According to r2SCAN, a (110) thin film of indium arsenide (thickness ≈ 9 Å) has an electron affinity (EA) of 3.95 eV. At the PBEsol level, a (100)-oriented FeNiB2 surface (space group Pmn2_1) (4.6 Å slab) (remark: doubtful) shows an E_vac − EF of 5.17 eV. According to PBEsol, a (001)-oriented monoclinic hafnia surface (space group P2_1/c) (10.3 Å slab) has an average distance from each atom to its closest neighbor of 2.004 Å, a film thickness (nucleus to nucleus) of 9.895 Å and a shortest interatomic distance d_min of 1.945 Å. In experiments on C (Fd-3m), the volume is 5.67 Å³/atom (303 K, diffraction). According to LDA, diamond (carbon) has a cell volume per atom of 5.5 Å3/atom. At the HSEsol level, Ba2TiSnO6 (space group Fm-3m) shows a computed band gap of 4.20 eV. At the PBEsol level, Ba2SnRuO6 (space group P4/mmm) shows a density of states N(E) averaged over approximately EF ± 0.4 eV of 0.384 states/eV per atom, a spin polarization P close to the Fermi level of 0.19 % and a maximum local spin moment of 0.640 Bohr magnetons. According to PET-MAD-S 1.6 (machine-learned potential), a Tl_Sn center in SnGe5Si2 (space group P3m1) (site fraction 1/4) has a substitution energy E_sub of 0.85 eV. At the LDA level, HfSTe (space group P3m1) shows a density of states N(E) averaged over approximately EF ± 0.2 eV of 0.232 states/eV per atom and an average electron speed at the Fermi level of 3.986 10⁵ m/s. At the PET-MAD-S 1.6+D3(BJ) (machine-learned potential) level, As2SeS2 (space group Cm) shows a formation energy of -0.17 eV atom⁻¹. At the PBE level, a (001)-oriented Pt3Au surface (space group C2/c) (4.6 Å slab) shows an E_vac − EF of 5.76 eV. According to PBEsol, a (100)-oriented Na3Sn surface (space group I4/mmm) (9.6 Å slab) has an E_vac − EF of 2.96 eV. At the r2SCAN level, alpha-lithium nitride shows a computed minimum direct energy gap of 1.688 eV. At the rVV10 level, an In_Hg center (next to 1 Se and 5 Te) in SnHgSeTe (space group Pm) (-1.6% biaxial strain in the (100) plane ({100} in the parent tetragonal cell), 1/8 doping) shows a substitution energy E_sub of -0.73 eV. At the HSE06@PBE level, a neutral Al_Ga center in GaAl2P2As (space group Imm2) (cell size N_atoms = 30) shows a computed largest energy gap near the Fermi level of 2.104 eV and a computed E_gap (HOMO-LUMO) of 2.104 eV. According to LDA, PI3 (space group R-3) has a C33 of 47.55 GPa, a C44 of 14.46 GPa and a VRH Poisson's ratio of 0.261. According to LDA, TaNbO5 (space group C2/m) has a mixing energy relative to Ta2O5 and Nb2O5 in the Cmmm structure of -0.675 meV per atom.